Simulation summary

Within DFT (PBE), PtNi3Si4 (space group No. 26) (-3% equibiaxial strain in (001)) is found to have a volume of 13 Å³/atom. ordered Ge0.5Sn1.5C3 (space group No. 160) was studied in DFT-LDA, where its volume equals 12 Å³/atom. chalcopyrite AgInS2 (space group I-42d) (-1% biaxial strain in the (110) plane) was studied in SevenNet-l3i5 (machine-learned potential), where its volume equals 25 Å³/atom. In the lab, unstrained AgInS2 (I-42d) shows a volume of 24.16 Å³/atom (diffraction). wolframite-type iron tungstate was studied in DFT (PBEsol), where its volume equals 11 Å³/atom. In the lab, FeWO4 (P2/c) shows a volume of 11.26 Å³/atom (diffraction). Within DFT (PBE), CsKPdBr4 (space group No. 47) is found to have a volume of 40 Å³/atom. Within r2SCAN meta-GGA, Cu2AlGaO4 (space group No. 164) is found to have a volume of 10 Å³/atom. Ta2VMn (space group No. 10) was studied in MACE-MPA-0 (machine-learned potential), where its volume equals 15 Å³/atom. TaZr2N3 (space group No. 139) was studied in r2SCAN meta-GGA, where its volume equals 12 Å³/atom. Within DFT (PBEsol), Mg2SnSiN4 (space group I-4) is found to have a volume of 12 Å³/atom. Within MACE-MPA-0 (machine-learned potential), CuO (cupric oxide) (space group No. 131) (+1% equibiaxial strain in (001)) is found to have a volume of 11 Å³/atom. As measured, unstrained CuO (C2/c) has a volume of 10.13 Å³/atom (diffraction). TiNiGe (space group No. 62) (under 9 GPa pressure) was studied in DFT-LDA, where its volume equals 13 Å³/atom. CdZn5Se6 (space group No. 156) was studied in PET-OMAD-S (machine-learned potential), where its volume equals 23 Å³/atom. Within SevenNet-l3i5 (machine-learned potential), W3CrO12 (space group Pmm2) is found to have a volume of 14 Å³/atom. Within DFT (PBE), Au7Ag3Sn2Bi3 (space group No. 156) (under 4.5 GPa pressure) is found to have a volume of 23 Å³/atom. Within PET-OMat-S (machine-learned potential), Ti (titanium) (space group No. 225) is found to have a volume of 17 Å³/atom. When Ti (P63/mmc) is measured, the volume is 17.66 Å³/atom (diffraction). Within PET-OMat-S (machine-learned potential), SnPbSi2Ge4 (space group No. 82) (+1% equibiaxial strain in (001)) is found to have a volume of 26 Å³/atom. WTaSe3Te (space group No. 156) (uniaxial [11-20] strain of -0.8%) was studied in DFT-LDA, where its volume equals 21 Å³/atom. Within PBE+D3(BJ), ordered Zr0.5Ti0.5S2 (space group No. 164) (+2.4% equibiaxial strain in (0001)) is found to have a volume of 21 Å³/atom. Na5MnO4 (space group Pmn21) (no spin) was studied in DFT (PBE), where its volume equals 14 Å³/atom. Within DFT (PBEsol), ThSi (space group P63/mmc) (+1.5% uniaxial strain along [0001]) is found to have a volume of 33 Å³/atom. Experimentally, unstrained ThSi (Pnma) has a volume of 24.08 Å³/atom (diffraction). HfFeH2 (space group No. 65) was studied in DFT (PBEsol) (remark: doubtful), where its volume equals 8 Å³/atom. WV3SeTe7 (space group Pm) (-1% biaxial strain in the (001) plane) was studied in r2SCAN+rVV10, where its volume equals 24 Å³/atom. Within DFT (PBEsol), TiNb2N3 (space group No. 139) is found to have a volume of 10 Å³/atom. Within r2SCAN meta-GGA, ordered Si0.125Ge0.875 (space group No. 25) is found to have a volume of 22 Å³/atom. Within DFT (PBE), Fe3Si (triiron silicide) (space group No. 225) is found to have a volume of 11 Å³/atom. In the lab, it shows a volume of 11.24 Å³/atom (diffraction). SnSi2CGe2 (space group P3m1) was studied in DFT (PBEsol), where its volume equals 19 Å³/atom. Na4TeO5 (space group No. 2) (-2.4% equibiaxial strain in (100)) was studied in DFT (PBE), where its volume equals 12 Å³/atom. In experiments on unstrained Na4TeO5 (P-1), the volume is 11.88 Å³/atom (diffraction). spinel CuCr2Se4 was studied in DFT (PBEsol), where its volume equals 19 Å³/atom. Measurements on CuCr2Se4 (Fd-3m) find a volume of 19.72 Å³/atom (293 K, diffraction). Within DFT (PBE), FeRu3Zn2Si2 (space group I4mm) is found to have a volume of 13 Å³/atom. ordered Ge0.75Sn0.25O2 (space group No. 12) was studied in r2SCAN meta-GGA, where its volume equals 10 Å³/atom. RuIr (space group No. 123) (+1.5% equibiaxial strain in (001)) was studied in DFT (PBEsol), where its volume equals 14 Å³/atom. HfSn3S8 (space group No. 166) (uniaxial [1-100] strain of -1%) was studied in PET-OMat-S+D3(BJ) (machine-learned potential), where its volume equals 23 Å³/atom.